Calculated properties

With PBEsol, we obtain for cadmium orthosilicate (space group C2/m) (remark: without LO-TO splitting) a top zone-centre optical mode of 766 1/cm.
With HSE06, we obtain for titanium platinum silicide (TiPt$_{6}$Si$_{4}$) (space group P$\bar{6}$m2) (remark: without LO-TO splitting) a top zone-centre optical mode of 480 1/cm.
With GFN1-xTB (tight binding), we obtain for InAl$_{4}$P$_{3}$As$_{2}$ (space group R3m) (at 1.5 gigapascals) (remark: without LO-TO splitting) a top zone-centre optical mode of 448 1/cm.
With MACE-MPA-0 (machine-learned potential), we obtain for barium gallium oxide (Ba$_{3}$Ga$_{4}$O$_{9}$) (space group R$\bar{3}$m) (remark: without LO-TO splitting) a top zone-centre optical mode of 638 1/cm.
With SevenNet-0 (machine-learned potential), we obtain for RbCo2P2 (space group I4/mmm) (on the lattice of CsCo2P2) (remark: without LO-TO splitting) a top zone-centre optical mode of 336 1/cm.
Calculations on cesium sodium mercury sulfide (CsNaHgS$_{2}$) (space group I$\bar{4}$m2) with HSE06 (remark: without LO-TO splitting) yield a top zone-centre optical mode of 276 1/cm.
With PBEsol, we obtain for Ti2MoAlC2 (space group P63mc) (remark: without LO-TO splitting) a top zone-centre optical mode of 693 1/cm.
Calculations on cobalt phosphoselenide (space group P2$_{1}$3) (constrained to the RhPSe lattice) with vdW-DF2 (remark: without LO-TO splitting) yield a top zone-centre optical mode of 307 1/cm.
With PBEsol, we obtain for InGa$_{3}$NP$_{2}$As (space group Pmm2) (-3% equibiaxial strain in (001)) (remark: without LO-TO splitting) a top zone-centre optical mode of 561 1/cm.
With PBE0-1/3, we obtain for CsRb$_{3}$K$_{2}$Tl$_{2}$Te$_{4}$ (space group Pm) (remark: without LO-TO splitting) a top zone-centre optical mode of 124 1/cm.
Calculations on InAl$_{3}$As$_{2}$Sb$_{2}$ (space group R3m) (constrained to the InAl$_{3}$P$_{2}$Sb$_{2}$ lattice) with PBEsol (remark: without LO-TO splitting) yield a top zone-centre optical mode of 376 1/cm.
With PBEsol, we obtain for chalcopyrite copper aluminum sulfide (+3% (110) biaxial strain, out-of-plane dimension fixed) (remark: without LO-TO splitting) a top zone-centre optical mode of 404 1/cm. When unstrained CuAlS2 (I-42d) is measured, the highest zone-centre phonon is 446 cm⁻¹ (single crystal, 300 K, Raman scattering).
With PBEsol, we obtain for beryllium mercury sulfide (BeHgS$_{2}$) (space group I$\bar{4}$2d) (remark: without LO-TO splitting) a top zone-centre optical mode of 536 1/cm.
With PBEsol, we obtain for orthorhombic lanthanum orthotantalate (uniaxial strain ∥ [010]: +2%) (remark: without LO-TO splitting) a top zone-centre optical mode of 820 1/cm. As measured, unstrained LaTaO4 (P21/c) has a highest zone-centre phonon of 832 cm⁻¹ (polycrystal, 97.5% dense, infrared reflectivity fit).
Calculations on intermetallic TaRuCo (space group P6$_{3}$/mmc) (+3% [0001] uniaxial strain, lateral dimensions fixed) with HSE06 (remark: without LO-TO splitting) yield a top zone-centre optical mode of 263 1/cm.
With HSE06, we obtain for zirconium tantalum niobium germanide (Zr$_{2}$TaNbGe$_{2}$) (space group Immm) (-1.5% equibiaxial strain in (001)) (remark: without LO-TO splitting) a top zone-centre optical mode of 291 1/cm.
With PET-OMat-S (machine-learned potential), we obtain for intermetallic Ti$_{3}$Bi$_{2}$ (space group R$\bar{3}$m) (remark: without LO-TO splitting) a top zone-centre optical mode of 226 1/cm.
Calculations on intermetallic MgZr$_{2}$Ti (space group P4/mmm) with PBEsol (remark: without LO-TO splitting) yield a top zone-centre optical mode of 253 1/cm.
With PBEsol, we obtain for magnesium zinc oxide (Mg$_{3}$ZnO$_{4}$) (space group C2/m) (remark: without LO-TO splitting) a top zone-centre optical mode of 546 1/cm.
Calculations on TiS (space group P63/mmc) (+1.5% shear strain between [11-20] and [1-100]) with HSE06 (remark: without LO-TO splitting) yield a top zone-centre optical mode of 355 1/cm.
With MACE-MPA-0 (machine-learned potential), we obtain for calcium metaniobate (space group C2/m) (remark: without LO-TO splitting) a top zone-centre optical mode of 814 1/cm. Experiment gives CaNb2O6 (Pbcn) a highest zone-centre phonon of 904 cm⁻¹ (powder, FT-Raman at room temperature).
Calculations on intermetallic NbIrPb (space group F$\bar{4}$3m) with PET-MAD-S 1.6 (machine-learned potential) (remark: without LO-TO splitting) yield a top zone-centre optical mode of 182 1/cm.
Calculations on Ba$_{2}$Ag$_{2}$SeTeBr$_{2}$ (space group P4mm) with PET-MAD-S 1.6+D3(BJ) (machine-learned potential) (remark: without LO-TO splitting) yield a top zone-centre optical mode of 159 1/cm.
With r²SCAN, we obtain for barium zirconium nitride (BaZrN$_{2}$) (space group P4/nmm) (remark: without LO-TO splitting) a top zone-centre optical mode of 716 1/cm.
With PBEsol, we obtain for calcium titanium nitride (CaTiN$_{2}$) (space group P4/nmm) (remark: without LO-TO splitting) a top zone-centre optical mode of 834 1/cm.
Calculations on D019 MoIr$_{3}$ (+2.4% equibiaxial strain in (11$\bar{2}$0)) with HSE06 (remark: without LO-TO splitting) yield a top zone-centre optical mode of 207 1/cm.
With PBEsol, we obtain for Pb$_{2}$ZnSSe$_{2}$ (space group P$\bar{3}$m1) (constrained to the Pb$_{2}$SnSSe$_{2}$ lattice) (remark: without LO-TO splitting) a top zone-centre optical mode of 186 1/cm.
Calculations on Sc$_{2}$PBi (space group P6$_{3}$/mmc) with r²SCAN (remark: without LO-TO splitting) yield a top zone-centre optical mode of 299 1/cm.
Calculations on Na2Ga2S2TeSe (space group Pm) with PET-MAD-S 1.6 (machine-learned potential) (remark: without LO-TO splitting) yield a top zone-centre optical mode of 460 1/cm.
Calculations on intermetallic TiAl$_{2}$ (space group Cmmm) (-3% (100) biaxial strain, out-of-plane dimension fixed) with PET-MAD-S 1.6 (machine-learned potential) (remark: without LO-TO splitting) yield a top zone-centre optical mode of 394 1/cm.
Calculations on LaSnN$_{2}$I (space group P2$_{1}$/m) (at 2 gigapascals) with PBEsol (remark: without LO-TO splitting) yield a top zone-centre optical mode of 675 1/cm.
With r²SCAN, we obtain for Sn8CSi (space group I-4) (remark: without LO-TO splitting) a top zone-centre optical mode of 519 1/cm.